Calculated properties

[DFT (LDA)] CdZnS2 in #156 (remark: doubtful): mean electronic relative permittivity = 6.547
[WC] PdAuSn2 in P-3m1, +1.5% uniaxial strain along [0001], other dimensions held: density of states within about 0.2 eV of the Fermi level = 0.384 states/eV per atom, mean Fermi velocity = 8.811 10⁵ m/s
[DFT-PBEsol] ZrNbSi4 in #38, constrained to the TiNbSi4 lattice: density of states within about 0.2 eV of the Fermi level = 0.393 states/eV per atom
[DFT-PBE] Mg3Cd5Te8 in Amm2, Amm2 order with 38% unlike pairs: theoretical band gap = 1.14 eV
[PBE+D3(BJ)] CdSSe4 in Pmn21, -1.6% uniaxial strain along [100]: volume = 30.8 Å³ per atom
[PET-MAD-S 1.6 (machine-learned potential)] HfNbSi2C4 in #156, uniaxially strained by -0.75% along [0001]: volume = 12.7 Å³ per atom
[DFT-PBE] GeTiO3 in Pm-3m: formation energy = -1.97 eV per atom
[r2SCAN+rVV10] Ca2BiNbO6 in Pmm2: volume = 16.1 Å³ per atom
[PET-MAD-S 1.6 (machine-learned potential)] Nb5MoC3B3 in P3m1: formation energy = -0.54 eV per atom
[DFT-PBE] ScGaMgO4 in #160, ε_biax = +4.5% in the (10-10) plane: lattice constant c = 26.47 Å, density = 3.957 g/cm³, mean distance to the nearest neighbour = 2.009 Å, shortest distance from O to its first shell of neighbours = 1.915 Å, longest distance from O to its first shell of neighbours = 2.236 Å, strain normal to the (10-10) plane = -3.962 %
[DFT (LDA)] BiSbS3, 2D form: ionization potential = 6.42 eV
[DFT-PBE] PtAuIn2Ge2 in #166, uniaxially strained by -1.6% along [11-20]: density of states within about 0.2 eV of the Fermi level = 0.395 states/eV per atom, energy relative to the unstrained cell = 0.362 meV/atom, uniaxial stress, positive in tension = -0.456 GPa
[DFT-PBE] Pt2NiCuAl4 in #38: longest distance from Pt to its first shell of neighbours = 3.087 Å
[vdW-DF-cx] GeSiO4 in C2, at 4 GPa: theoretical smallest direct gap = 4.098 eV
[DFT-PBE] InScTe3 in Cc: hole mass (harmonic mean over directions) = 0.768 m_e
[DFT-r2SCAN] Li2SiO3 (lithium metasilicate) in #36, under biaxial strain of -3.6% in the (001) plane, other dimensions fixed: hole mass (harmonic mean over directions) = 2.565 m_e, mean in-plane stress, positive in tension = -8.881 GPa
[DFT-PBEsol] KNi2In9 in #191, ε_biax = +2% in the (11-20) plane: strain normal to the (11-20) plane = -1.545 %
[DFT-PBEsol] zinc-blende GaSb in F-43m, -1.5% uniaxial strain along [111] (remark: doubtful: the gap is so narrow that the bands may be crossed or inverted): theoretical smallest direct gap = 0.090 eV [experimental value: unstrained GaSb (F-43m): band gap = 0.67 eV]
[PBE+U] Na4CrO4 in P-1: volume = 14.2 Å³ per atom
[DFT-PBEsol] Nb2W2Mo in #8, ε_biax = -3% in the (001) plane: density of states within about 0.2 eV of the Fermi level = 0.491 states/eV per atom, energy relative to the unstrained cell = 31.66 meV/atom, mean in-plane stress, positive in tension = -10.62 GPa
[PET-OMat-S (machine-learned potential)] CoNiCu in #156, under biaxial strain of +1.5% in the (10-10) plane, other dimensions fixed: energy relative to the unstrained cell = 6.175 meV/atom, mean in-plane stress, positive in tension = 5.668 GPa
[DFT-r2SCAN] Fe4AlGaO8 in #216: theoretical band gap = 0.00 eV
[DFT-PBEsol] alpha-tungsten trioxide in #129, ε_biax = -0.75% in the (001) plane: lowest optical phonon at the zone centre (negative if imaginary) = -117.8 cm⁻¹
[DFT-PBE] corundum-type In2O3 in R-3c, +2% biaxial strain in the (0001) plane, other dimensions held (remark: doubtful): mean electronic relative permittivity = 5.759, long-wavelength refractive index (mean over directions) = 2.400 [experimental value: unstrained In2O3 (Ia-3): electronic permittivity = 3.95, refractive index = 2.1]
[DFT (LDA)] In3Ga2P5 in #160: mean electron effective mass = 0.07 electron masses
[DFT-PBEsol] HfSeTe, 2D form (remark: doubtful): ionization potential = 5.31 eV
[DFT-r2SCAN] Ni2Ge (dinickel germanide) in #194, external pressure of 6 GPa: lattice constant a = 3.948 Å, lattice constant c = 4.972 Å, density = 9.402 g/cm³, mean distance to the nearest neighbour = 2.348 Å, mean distance from the Ge site to its 11 nearest neighbours = 2.490 Å [experimental value: Ni2Ge (NiAs type, P63/mmc) at ambient pressure: a = 3.95, c = 5.04 Å (composition may deviate from nominal)]
[PET-OMat-S (machine-learned potential)] WMo in #65, ε_biax = -1% in the (010) plane: lowest optical phonon at the zone centre (negative if imaginary) = 147.4 cm⁻¹
[RPBE+D3] zinc-blende GaP in F-43m: volume = 20.6 Å³ per atom [experimental value: volume = 20.24 Å³/atom (diffraction)]
[GFN1-xTB (tight binding)] wurtzite copper(I) chloride, uniaxially strained by -2% along [1-100]: energy relative to the unstrained cell = 0.933 meV/atom, uniaxial stress, positive in tension = -0.703 GPa
[MACE-MPA-0 (machine-learned potential)] NaKTaNbO6 in #146: elastic constant C44 = 22.08 GPa, Poisson's ratio (Hill average) = 0.271, longitudinal speed of sound in a polycrystal = 4.782 km/s, transverse speed of sound in a polycrystal = 2.680 km/s, elastic Debye temperature = 362.4 K
[DFT (LDA)] Ga5P2As3 in #119, ε_biax = -0.8% in the (001) plane: hole mass (harmonic mean over directions) = 0.138 m_e, energy relative to the unstrained cell = 1.261 meV/atom, mean in-plane stress, positive in tension = -1.106 GPa